Compound & Symmetry & System & Functional & Remark & Result & experiment \\
\hline
As4CdGeSiZn & I-4, no. 82 & - & HLE16 & - & calculated electronic band gap 0.72 eV & - \\
Mn2Rh2CoIrSi2 & P-4m2 & - & r2SCAN+rVV10 & - & density of states within about 0.4 eV of the Fermi energy 0.234 states/eV per atom; spin polarisation of the electronic states near the Fermi level 90.58 %; maximum local spin moment 3.717 μB & - \\
C10HfTa4Ti3V2 & Pm, no. 6 & - & DFT-r2SCAN & - & formation energy from the elements -0.83 eV per atom & - \\
PS4V & C2/m, no. 12 & ultrathin sheet, 2 layers & HSE06+D3(BJ) & - & net magnetic moment μ 0.33 μB per atom & - \\
AgHg2AlSe4 & I-42m & Zn substituting for Hg, 1 in 8 & DFT-HSE06 & doubtful: it includes the strain energy of another functional's geometry & substitutional energy -1.05 eV & - \\
Ru2Si2Yb & - & (100) thin film, about 8 Å thick, with Co for the outermost Ru & DFT-PBEsol & - & E_vac − EF 4.27 eV & - \\
Ag2CO3 & P-6, no. 174 & Si incorporated on the C sublattice (site 1 of 3), 1 in 6 & mBEEF & doubtful: it includes the strain energy of another functional's geometry & substitutional energy -2.19 eV & - \\
La3NbO7 & Cmcm, no. 63 & - & DFT-HSE06 & - & formation energy from the elements -3.49 eV per atom & - \\
Au2CsP & Cmcm, no. 63 & (110) surface, 8.7 Å film & DFT-r2SCAN & - & ionisation energy 3.54 eV & - \\
Co2O7V2 & C2/m, no. 12 & (010) surface, 8.5 Å film & r2SCAN+rVV10 & doubtful: it includes the strain energy of another functional's geometry & surface energy per unit area 0.75 J/m2 & - \\
B6Co21Sn2 & Fm-3m, no. 225 & Cu incorporated on the Co sublattice (12-fold site), 1 in 21 & PET-OMat-S (machine-learned potential) & - & substitutional energy 0.16 eV & - \\
Te3Tl2 & C2/c, no. 15 & (010) surface, 12.9 Å film & DFT-HSE06 & - & calculated Eg^dir 1.290 eV & bulk Te3Tl2 (C2/c): band gap 0.7 eV (single crystal, conductivity and Hall effect) \\
AsBaGaRh2 & I4mm, no. 107 & - & DFT-r2SCAN & - & mean atomic volume 21.4 Å3/atom & - \\
BaHInSn & P3m1, no. 156 & - & DFT-HSE06 & - & unit-cell edge length a 4.767 Å; unit cell dimension c 5.434 Å; crystal density 5.774 g/cc; average nearest-neighbour interatomic distance 2.373 Å; average bond length from Ba to its 3 closest atoms 2.786 Å & - \\
Sc2HfB6 & P6/mmm & neutral B vacancy, 27-atom cell & mBEEF & - & density of states within about 0.4 eV of the Fermi energy 0.293 states/eV per atom & - \\
C2CuN3 & Cmcm, no. 63 & Sn incorporated on the Cu sublattice, 1 in 6 & mBEEF & doubtful: it includes the strain energy of another functional's geometry & substitutional energy 1.80 eV & - \\
Cu6Pd5Pt & C2/m, no. 12 & Au incorporated on the Cu sublattice (next to 6 Pd and 2 Pt), 1 in 18 & DFT-r2SCAN & - & unit-cell edge length a 4.251 Å; cell parameter along the b axis 12.76 Å; unit cell dimension c 5.951 Å; avg. dopant–NN distance (8 neighbors) 2.695 Å; volume change per atom 1.484 % & - \\
InRh2Si & P4/mmm, no. 123 & neutral vacancy on the Rh sublattice, 32-atom cell, from the pure elements & DFT-PBEsol & - & defect formation enthalpy ΔHf 1.69 eV & - \\
AlN7Sc4Y2 & R-3m, no. 166 & neutral vacancy on the Sc sublattice (site 2 of 2), 42-atom cell & DFT-r2SCAN & - & average outward movement of the atoms coordinating the defect site 0.170 Å; maximum atomic displacement in the host lattice 0.198 Å & - \\
Al2As3In & Cmc2_1, no. 36 & - & DFT-HSE06 & - & calculated electronic band gap 2.00 eV & - \\
Cu4GeSe8SiZn2 & Amm2, no. 38 & - & DFT-r2SCAN & - & 50th-percentile optical transition energy 4.155 eV; E_mix (ref. Cu2ZnGeSe4 and Cu2ZnSiSe4, both I-42m) 0.899 meV/atom & - \\
Ba5SnS6 & C2/m & (010) surface, 13.3 Å film & SCAN+rVV10 & - & electron affinity (EA) 1.05 eV & - \\
Al4Ni3Ru & Cmmm, no. 65 & Ir incorporated on the Ru sublattice, 1 in 4 & DFT-HSE06 & - & density of states within about 0.4 eV of the Fermi energy 0.286 states/eV per atom & - \\
Se4SnZr & - & neutral vacancy on the Se sublattice (site 1 of 3) in a sheet, 36-atom cell, from the pure elements & SevenNet-l3i5 (machine-learned potential) & - & defect formation enthalpy ΔHf 1.80 eV & - \\
Ag2CaZn2 & I4/mmm, no. 139 & (100) surface, 6.2 Å film & DFT-HSE06 & - & calculated electronic band gap 0.00 eV & - \\
As5Nb4Rh5 & I-4, no. 82 & Se incorporated on the As sublattice (8-fold site), 1 in 15 & DFT-HSE06 & - & calculated largest spacing between adjacent energy levels near the Fermi level 1.431 eV; calculated energy gap between occupied and unoccupied states 0.000 eV & - \\
In8PAs3Sb4 & R3m & neutral Sb-on-As antisite (site 2 of 3), 48-atom cell & DFT-r2SCAN & - & average outward movement of the atoms coordinating the defect site 0.131 Å; maximum atomic displacement in the host lattice 0.137 Å & - \\
SbSnTi & Fddd, no. 70 & (010) surface, 12.1 Å film & DFT-HSE06 & - & density of states within about 0.2 eV of the Fermi energy 0.439 states/eV per atom & - \\
AgBa4Rh2 & I-42d, no. 122 & Au incorporated on the Ag sublattice, 1 in 4 & r2SCAN+D3(BJ)+SOC & - & density of states within about 0.4 eV of the Fermi energy 0.486 states/eV per atom & - \\
AlAs2In4Sb3 & Imm2, no. 44 & (100) surface, 4.4 Å film & DFT-HSE06 & - & electron affinity (EA) 3.54 eV & - \\
Ba3Ru2O8 & R-3m & - & DFT-PBEsol & - & net magnetic moment μ 0.15 μB per atom & - \\
Ge3Mn4Si & R3, no. 146 & - & DFT-HSE06 & - & calculated electronic band gap 0.00 eV & - \\